{"formula": "B1 manganese(II) oxide", "case": "transition: Néel", "xc": "r²SCAN+U fit to orders, mean field", "Néel temperature in the mean-field approximation from a fit to the energies of magnetic configurations [K]": 147}
{"formula": "Na2RuTaO6", "sg": "P21/c", "case": "transition: Néel", "xc": "r²SCAN fit to orders", "Néel temperature in the mean-field approximation from a fit to the energies of magnetic configurations [K]": 277, "Curie–Weiss temperature Θ_CW from exchange parameters fitted to magnetic orderings [K]": -741, "magnon band width W_mag (fit to spin configurations) [meV]": 88, "spin-wave velocity v_sw from exchange constants fitted to different magnetic orders [km/s]": 51.3}
{"formula": "CoCr3O6", "sg": "R-3", "case": "transition: Néel", "xc": "r²SCAN+U fit to orders, mean field", "Néel temperature in the mean-field approximation from a fit to the energies of magnetic configurations [K]": 290}
{"formula": "LiMoF4", "sg": "I41md", "case": "transition: Néel", "xc": "r²SCAN+U fit to orders, mean field", "Néel temperature in the mean-field approximation from a fit to the energies of magnetic configurations [K]": 4}
{"formula": "CoF2", "sg": "P42/mnm", "case": "transition: Néel", "xc": "r²SCAN+U fit to orders, mean field", "Néel temperature in the mean-field approximation from a fit to the energies of magnetic configurations [K]": 40}
{"formula": "MnTcO3", "sg": "R32", "xc": "r²SCAN+U fit to orders", "Néel temperature in the mean-field approximation from a fit to the energies of magnetic configurations [K]": 678}
{"formula": "CaCrSb", "sg": "P4/nmm", "case": "transition: Néel", "xc": "r²SCAN+rVV10 fit to orders, mean field", "Néel temperature in the mean-field approximation from a fit to the energies of magnetic configurations [K]": 1534}
{"formula": "Mn2ScSbO6 double perovskite", "case": "transition: Néel", "xc": "r²SCAN+rVV10 fit to orders, mean field", "Néel temperature in the mean-field approximation from a fit to the energies of magnetic configurations [K]": 75}
{"formula": "Tl2MnFe2S5", "sg": "Imm2", "case": "transition: Néel", "xc": "r²SCAN fit to orders, mean field", "Néel temperature in the mean-field approximation from a fit to the energies of magnetic configurations [K]": 1873}
{"formula": "Sr2Fe2O5", "sg": "P4/mmm", "case": "transition: Néel", "xc": "r²SCAN+U fit to orders, mean field", "Néel temperature in the mean-field approximation from a fit to the energies of magnetic configurations [K]": 1155}
{"formula": "silver chromium disulfide (AgCrS2)", "sg": "R3m", "case": "transition: Néel", "xc": "r²SCAN fit to orders", "Néel temperature in the mean-field approximation from a fit to the energies of magnetic configurations [K]": 114, "Curie–Weiss temperature Θ_CW from exchange parameters fitted to magnetic orderings [K]": 114, "magnon band width W_mag (fit to spin configurations) [meV]": 35, "experiment": "Curie-Weiss temperature = -55 K"}
{"formula": "barium monoferrite (BaFe2O4)", "sg": "P-62c", "case": "transition: Néel", "xc": "r²SCAN+U fit to orders, mean field", "Néel temperature in the mean-field approximation from a fit to the energies of magnetic configurations [K]": 1408}
{"formula": "BaCoO2", "sg": "P3121", "xc": "r²SCAN+U fit to orders, mean field", "Néel temperature in the mean-field approximation from a fit to the energies of magnetic configurations [K]": 281}
{"formula": "NaFeS2", "sg": "P21/c", "case": "transition: Néel", "xc": "r²SCAN fit to orders", "Néel temperature in the mean-field approximation from a fit to the energies of magnetic configurations [K]": 2356, "Curie–Weiss temperature Θ_CW from exchange parameters fitted to magnetic orderings [K]": -2205, "magnon band width W_mag (fit to spin configurations) [meV]": 314, "spin-wave velocity v_sw from exchange constants fitted to different magnetic orders [km/s]": 96.9}
{"formula": "Co3Fe2F15", "sg": "C2/c", "case": "transition: Néel", "xc": "r²SCAN+U fit to orders", "Néel temperature in the mean-field approximation from a fit to the energies of magnetic configurations [K]": 548, "Curie–Weiss temperature Θ_CW from exchange parameters fitted to magnetic orderings [K]": -566, "magnon band width W_mag (fit to spin configurations) [meV]": 74, "spin-wave velocity v_sw from exchange constants fitted to different magnetic orders [km/s]": 22.0}
{"formula": "Na2MnH2O", "sg": "Cc", "case": "transition: Néel", "xc": "r²SCAN fit to orders", "Néel temperature in the mean-field approximation from a fit to the energies of magnetic configurations [K]": 1007, "Curie–Weiss temperature Θ_CW from exchange parameters fitted to magnetic orderings [K]": -1141, "magnon band width W_mag (fit to spin configurations) [meV]": 105, "spin-wave velocity v_sw from exchange constants fitted to different magnetic orders [km/s]": 40.8}
{"formula": "CsCoO2", "sg": "C2/c", "case": "transition: Néel", "xc": "r²SCAN+U fit to orders, mean field", "Néel temperature in the mean-field approximation from a fit to the energies of magnetic configurations [K]": 1179}
{"formula": "manganese tungstate (MnWO4)", "sg": "F-43m", "case": "transition: Néel", "xc": "r²SCAN+U fit to orders, mean field", "Néel temperature in the mean-field approximation from a fit to the energies of magnetic configurations [K]": 13}
{"formula": "vanadium monoxide (VO)", "sg": "Pmmn", "case": "transition: Néel", "xc": "r²SCAN+U fit to orders", "Néel temperature in the mean-field approximation from a fit to the energies of magnetic configurations [K]": 1163, "Curie–Weiss temperature Θ_CW from exchange parameters fitted to magnetic orderings [K]": -2249, "magnon band width W_mag (fit to spin configurations) [meV]": 222, "spin-wave velocity v_sw from exchange constants fitted to different magnetic orders [km/s]": 62.6}
{"formula": "Ag2Fe2SeS3", "sg": "P21", "case": "transition: Néel", "xc": "r²SCAN fit to orders, mean field", "Néel temperature in the mean-field approximation from a fit to the energies of magnetic configurations [K]": 1720}
{"formula": "RbCoO2", "sg": "I-42d", "xc": "r²SCAN+U+rVV10 fit to orders, mean field", "Néel temperature in the mean-field approximation from a fit to the energies of magnetic configurations [K]": 1134}
{"formula": "Cs2NiI4", "sg": "I4/mmm", "case": "transition: Néel", "xc": "r²SCAN+U fit to orders", "Néel temperature in the mean-field approximation from a fit to the energies of magnetic configurations [K]": 439, "Curie–Weiss temperature Θ_CW from exchange parameters fitted to magnetic orderings [K]": -506, "magnon band width W_mag (fit to spin configurations) [meV]": 113, "spin-wave velocity v_sw from exchange constants fitted to different magnetic orders [km/s]": 69.5}
{"formula": "Mg4MnO5", "sg": "C2/m", "case": "transition: Néel", "xc": "r²SCAN+U fit to orders, mean field", "Néel temperature in the mean-field approximation from a fit to the energies of magnetic configurations [K]": 95}
{"formula": "lithium iron(III) oxide (LiFeO2)", "sg": "I-42d", "case": "transition: Néel", "xc": "r²SCAN+U fit to orders, mean field", "Néel temperature in the mean-field approximation from a fit to the energies of magnetic configurations [K]": 1109}
{"formula": "Ba3SrTi2Re2O12", "sg": "I-42d", "case": "transition: Néel", "xc": "r²SCAN fit to orders", "Néel temperature in the mean-field approximation from a fit to the energies of magnetic configurations [K]": 422, "Curie–Weiss temperature Θ_CW from exchange parameters fitted to magnetic orderings [K]": -1149, "magnon band width W_mag (fit to spin configurations) [meV]": 107}
{"formula": "Mg4Ni3O8", "sg": "I4/mmm", "case": "transition: Néel", "xc": "r²SCAN fit to orders", "Néel temperature in the mean-field approximation from a fit to the energies of magnetic configurations [K]": 712, "Curie–Weiss temperature Θ_CW from exchange parameters fitted to magnetic orderings [K]": -835, "magnon band width W_mag (fit to spin configurations) [meV]": 185, "spin-wave velocity v_sw from exchange constants fitted to different magnetic orders [km/s]": 73.1}
{"formula": "K4TiMn2As4", "sg": "I-42m", "case": "transition: Néel", "xc": "r²SCAN+rVV10 fit to orders", "Néel temperature in the mean-field approximation from a fit to the energies of magnetic configurations [K]": 238, "Curie–Weiss temperature Θ_CW from exchange parameters fitted to magnetic orderings [K]": -240, "magnon band width W_mag (fit to spin configurations) [meV]": 26, "spin-wave velocity v_sw from exchange constants fitted to different magnetic orders [km/s]": 11.8}
{"formula": "NiFeO(AsO4)", "sg": "C2/c", "case": "transition: Néel", "xc": "r²SCAN+U fit to orders", "Néel temperature in the mean-field approximation from a fit to the energies of magnetic configurations [K]": 324, "Curie–Weiss temperature Θ_CW from exchange parameters fitted to magnetic orderings [K]": -315, "magnon band width W_mag (fit to spin configurations) [meV]": 44, "spin-wave velocity v_sw from exchange constants fitted to different magnetic orders [km/s]": 15.6}
{"formula": "FeClF2", "sg": "P42/mnm", "case": "transition: Néel", "xc": "r²SCAN+U fit to orders", "Néel temperature in the mean-field approximation from a fit to the energies of magnetic configurations [K]": 341, "Curie–Weiss temperature Θ_CW from exchange parameters fitted to magnetic orderings [K]": -334, "magnon band width W_mag (fit to spin configurations) [meV]": 38, "spin-wave velocity v_sw from exchange constants fitted to different magnetic orders [km/s]": 12.2}
{"formula": "vanadium tetrafluoride (VF4)", "sg": "P21/c", "xc": "r²SCAN+U+rVV10 fit to orders, mean field", "Néel temperature in the mean-field approximation from a fit to the energies of magnetic configurations [K]": 24}
{"formula": "Cs2ZnCo2Te4", "sg": "P42/nnm", "case": "transition: Néel", "xc": "r²SCAN+rVV10 fit to orders", "Néel temperature in the mean-field approximation from a fit to the energies of magnetic configurations [K]": 423, "Curie–Weiss temperature Θ_CW from exchange parameters fitted to magnetic orderings [K]": -581, "magnon band width W_mag (fit to spin configurations) [meV]": 79, "spin-wave velocity v_sw from exchange constants fitted to different magnetic orders [km/s]": 27.7}
{"formula": "Mn5O8", "sg": "C2/m", "case": "transition: Néel", "xc": "r²SCAN+U fit to orders", "Néel temperature in the mean-field approximation from a fit to the energies of magnetic configurations [K]": 151, "Curie–Weiss temperature Θ_CW from exchange parameters fitted to magnetic orderings [K]": 84}